GeSnO3 (space group Amm2)
functional: LAK
m_e*: 0.35 m_e

gallium orthoniobate (space group C2/m)
functional: SCAN
m_e*: 1.74 m_e

Sn2ZnMgO6 (space group R3)
functional: RPBE+D3
m_e*: 0.25 m_e

MoZrCaO6 (space group P312)
functional: PBEsol
m_e*: 1.97 m_e

GaIn2P3 (space group Imm2)
functional: PBE+D3
m_e*: 0.06 m_e

argutite (germanium oxide)
functional: PBEsol
m_e*: 0.21 m_e

wurtzite indium(III) phosphide
functional: PBE
m_e*: 0.04 m_e
expt.: InP (P63mc): electron mass 0.078 m_e (nanostructure, along c, magneto-photoluminescence up to 29 T)

B12PbSn (space group P4/mmm)
functional: PW91
remark: doubtful
m_e*: 0.27 m_e

Sn2LaKO6 (space group P4/mmm), +1% uniaxial strain along [001]
functional: PBE+D3(BJ)
m_e*: 0.21 m_e

Al7GaP8 (space group Pm), -2% uniaxial strain along [010]
functional: r2SCAN
m_e*: 0.33 m_e

hafnium zirconate (space group Pc)
functional: PBE
m_e*: 1.65 m_e

Hf3S5Se, free-standing 2D crystal
functional: RPBE
m_e*: 0.45 m_e

Ga3AlN4 (space group P3m1)
functional: LDA
m_e*: 0.21 m_e

norsethite MgBaC2O6 (space group R-3c), at 4 GPa
functional: PBEsol
m_e*: 1.07 m_e

15R-zinc(II) sulfide (space group R3m), -1.2% uniaxial strain along [11-20]
functional: mBJ
m_e*: 0.27 m_e
expt.: unstrained ZnS (phase not stated): electron mass 0.28 m_e (300 K)

Zr2TiPb3O9 (space group Cmmm)
functional: r²SCAN+rVV10
remark: doubtful
m_e*: 0.72 m_e